Calculated properties

Sr2SnO4 (space group Cmce), Ir substituting for Sn, 1 in 4
functional: HISS
calculated maximum bandgap in the neighbourhood of the Fermi energy: 2.600 eV
calculated electronic gap between occupied and empty levels: 2.600 eV
total spin moment ms of the cell: 1 μB
largest local spin magnetic moment μ_spin: 0.627 μB
lab value: undoped Sr2SnO4 (Cmce): optical gap 4.6 eV (roughly, at an unstated temperature, by optical absorption)

chalcopyrite-type ZnSiP2, Ru_Zn defect, Ru doping level: 6.25%
functional: SCAN+rVV10
total spin moment ms of the cell: 1.999 μB
largest local spin magnetic moment μ_spin: 0.930 μB

ordered In0.5Ga0.5S0.75Se0.25, Ge_Ga defect (next to 1 In and 3 S) in a sheet, Ge doping level: 25%
functional: DFT-PBEsol
remark: doubtful
work function: 4.6 eV

Ba2ScP2 (space group No. 15), C_P defect, 1 out of 12
functional: MS0
D(E) averaged from about 0.4 eV below to about 0.4 eV above EF: 0.548 states/eV per atom

Ba3Y4O9 (space group R3)
functional: hybrid DFT (HSE06)
lattice parameter a: 6.077 Å
unit-cell parameter c: 25.40 Å
density ρ: 5.589 g cm⁻³
⟨dNN⟩: 2.305 Å
Y–neighbour distance averaged over the 6 closest atoms: 2.281 Å
lab value: a = 6.11, c = 25.187 Å (293 K, X-ray and neutron powder diffraction)

TiMo5PtAl (space group No. 25)
functional: hybrid DFT (HSE06)
bulk modulus K: 248 GPa

Y3CoAl3Sn2 (space group No. 189)
functional: DFT (r2SCAN)
V/N: 21 Å³/atom

RaCd2As2 (space group No. 164)
functional: PET-MAD-S 1.6 (machine-learned potential)
bulk modulus K: 45 GPa

Ta5Ru6Pt(001) (space group No. 71), 19.0 Å slab
functional: optPBE-vdW
calculated energy band gap: 0.0 eV

Ti2NbSb (space group P4/mmm), (110) surface, 9.7 Å film
functional: MACE-MPA-0 (machine-learned potential)
surface formation energy: 1.3 J/m²

HfZr3NbN5 (space group Cm), C substituting for N (site 5 of 5), 1 in 15
functional: DFT (r2SCAN)
remark: doubtful
substitution energy: 1.0 eV

ordered ZnS0.2Te0.1Se0.7 (space group No. 1), dopants on nearby sites
functional: r2SCAN+SOC
remark: doubtful: it includes the strain energy of another functional's geometry
defect–defect interaction energy (negative if attractive): -0.006 eV